First-principles data

formula; symmetry; case; functional; remark; result; lab value
PtNiGeSi; P2_1/m; -2.25% (100) biaxial strain, out-of-plane dimension fixed; DFT (PBE); -; "avg. NN distance r_NN 2.336 Å; shortest Si–X distance (X in the first shell) 2.262 Å; distance from silicon to the furthest atom in its first coordination sphere 2.449 Å"; -
KScTi2O6; Amm2; -; PW91; doubtful: it includes the strain energy of another functional's geometry; ΔE_f -3.0 eV/atom; -
SrLaFe2O6; P4/mmm; ferromagnetic; DFT (r2SCAN); -; net spin moment 0.9 μB per atom; -
Al4HfZrC5; R3m; -; PET-OMAD-S (machine-learned potential); -; "G_H 125.7 GPa; Hill Young's modulus E_H 307.8 GPa; c11 364.8 GPa; c12 128.0 GPa; c13 85.22 GPa; c33 354.6 GPa"; -
rutile SnO2; P4_2/mnm; (001) biaxial strain, ε = +3%; LAK; -; "strain energy E_s 18.74 meV/atom; average in-plane stress (σ_xx + σ_yy)/2 (tensile > 0) 8.282 GPa"; -
B3P2As; Cmc2_1; -; hybrid DFT (HSE06); -; calculated VBM–CBM gap 1.8 eV; -
PtSn4; Ccce; (001) biaxial strain, ε = -1.5%; DFT (LDA); -; "unit-cell parameter a 6.281 Å; b-axis lattice constant 11.12 Å; cell length c 6.438 Å; density 9.896 g cm⁻³; avg. NN distance r_NN 2.764 Å; shortest Pt–X distance (X in the first shell) 2.764 Å"; PtSn4 (orthorhombic PtSn4, Ccce): a = 6.418, b = 11.366, c = 6.384 Å (Ccce setting, diffraction refinement, on the paper's own axes)
RuIrCu4Al6; P2/m; -; SevenNet-0 (machine-learned potential); -; frequency of the lowest Γ-point optical mode (negative values denote imaginary frequencies) -71.85 cm⁻¹; -